{"formula": "Sr2AuAl", "sg": "R3m", "case": "on the lattice of Sr2PdAl", "xc": "HISS+SOC", "computed band-gap energy [eV]": 0.00}
{"formula": "SnGe3Si6", "sg": "Imm2", "case": "-1.5% biaxial strain in the (100) plane", "xc": "r2SCAN meta-GGA", "energy difference ΔE with respect to the unstrained lattice [meV/atom]": 6.002, "average in-plane normal stress (+ tensile, − compressive) [GPa]": -2.944}
{"formula": "Cd3PClI2", "sg": "Pm", "xc": "AM05", "ΔHf [eV per atom]": -0.52}
{"formula": "cubic ZnS", "case": "+3% shear strain between [110] and [001]", "xc": "HSE06 hybrid DFT", "computed band-gap energy [eV]": 3.29, "experiment": "unstrained ZnS (sphalerite, F-43m): band gap = 3.6 eV (at Γ)"}
{"formula": "K2AgSbO4", "sg": "I-4", "xc": "GGA-PBEsol", "lowest optical phonon frequency at Γ (imaginary shown as negative) [cm⁻¹]": -44.43}
{"formula": "Zn2AlBiO6", "sg": "R3", "case": "-2% biaxial strain in the (11-20) plane", "xc": "r2SCAN meta-GGA", "cell length c [Å]": 13.66, "ρ_calc [g cm⁻³]": 7.272, "average nearest-neighbor distance ⟨dNN⟩ [Å]": 1.943, "minimum first-shell coordination distance d_min of Zn [Å]": 1.979, "out-of-plane strain ε⊥ for the (11-20) orientation [%]": 1.598}
{"formula": "ScW2B4", "sg": "Immm", "xc": "DFT-LDA", "V/N [Å³/atom]": 9.7}
{"formula": "As2TeSeCl2", "sg": "P-1", "xc": "r2SCAN+D3(BJ)", "B0 [GPa]": 18}
{"formula": "SnSi3", "sg": "R3m", "case": "+1.6% biaxial strain in the (0001) plane", "xc": "PBEsol on HSE06 bands+SOC", "electron mobility perpendicular to the strained plane at room temperature [cm2/V·s]": 142.5}
{"formula": "Pt2CuAg5", "sg": "I4/mmm", "xc": "HSE12", "V/N [Å³/atom]": 16.2}
{"formula": "GaB2P2Sb", "sg": "P3m1", "xc": "PET-OMat-S (machine-learned potential)", "c44 [GPa]": 65.17, "Hill-averaged Poisson ratio": 0.216, "Vickers hardness predicted by an empirical model [GPa]": 10.48, "polycrystalline P-wave velocity [km s⁻¹]": 6.518, "polycrystalline transverse sound velocity [km s⁻¹]": 3.921, "Debye temperature (elastic) [K]": 503.5}
{"formula": "Sc4SnC2Sb", "sg": "P-6m2", "xc": "HSE12s", "computed band-gap energy [eV]": 0.00}
{"formula": "CaSiN2", "sg": "Cmce", "xc": "HSE06 hybrid DFT", "computed band-gap energy [eV]": 3.41, "experiment": "CaSiN2 (orthorhombic, Pbca): optical gap = 4.16 eV (approximate value, diffuse reflection spectrum)"}
{"formula": "HgZnCdSe3", "sg": "Cc", "xc": "BEEF-vdW", "ΔH_mix relative to HgZn2Se3 (Cc) and HgCd2Se3 (Cc) [meV/atom]": 2.000}
{"formula": "Ba3Bi2O5Se", "sg": "P4/mmm", "xc": "WC", "remark": "doubtful: it includes the strain energy of another functional's geometry", "ΔHf [eV per atom]": -1.88}
{"formula": "In2B3As2Sb3", "sg": "Imm2", "xc": "PET-MAD-S 1.6 (machine-learned potential)", "ΔHf [eV per atom]": 0.23}
{"formula": "CaPdGa2Sn", "sg": "Fmm2", "xc": "mBEEF", "V/N [Å³/atom]": 21.2}
{"formula": "Au", "sg": "R-3m", "xc": "r2SCAN meta-GGA", "V/N [Å³/atom]": 17.6, "experiment": "Au (Fm-3m): volume = 16.96 Å³/atom (diffraction)"}
{"formula": "NiAs-type AlAs", "xc": "BEEF-vdW", "lowest optical phonon frequency at Γ (imaginary shown as negative) [cm⁻¹]": 151.6}
{"formula": "Tl2Ga2AlN5", "sg": "R3m", "xc": "PET-OMAD-S (machine-learned potential)", "lowest optical phonon frequency at Γ (imaginary shown as negative) [cm⁻¹]": 35.16}
{"formula": "FrCs2I3Br6", "sg": "C2/m", "xc": "PET-MAD-S 1.6 (machine-learned potential)", "remark": "without LO-TO splitting", "maximum zone-center phonon frequency (no LO-TO splitting) [cm⁻¹]": 167}
{"formula": "Hf2ZrTaN4", "sg": "Pmm2", "xc": "GGA-PBEsol", "lowest optical phonon frequency at Γ (imaginary shown as negative) [cm⁻¹]": 125.8}
{"formula": "RhPd3", "sg": "I4/mmm", "case": "on the lattice of RhCu3", "xc": "r2SCAN meta-GGA", "DOS near EF (about ±0.2 eV) [states/eV per atom]": 1.507, "Fermi velocity averaged over the Fermi surface [10⁵ m/s]": 3.229, "⟨ρλ⟩ (orientational average) [10⁻¹⁶ Ω m²]": 4.612, "ρλ figure of merit for basal-plane transport [10⁻¹⁶ Ω m²]": 4.284, "ρ0 × λ (∥ c) [10⁻¹⁶ Ω m²]": 5.448}
{"formula": "KBrCl2", "sg": "P6_3/mmc", "xc": "GGA-PBEsol", "remark": "doubtful", "hole effective mass (harmonic mean over directions) [mₑ]": 2.326}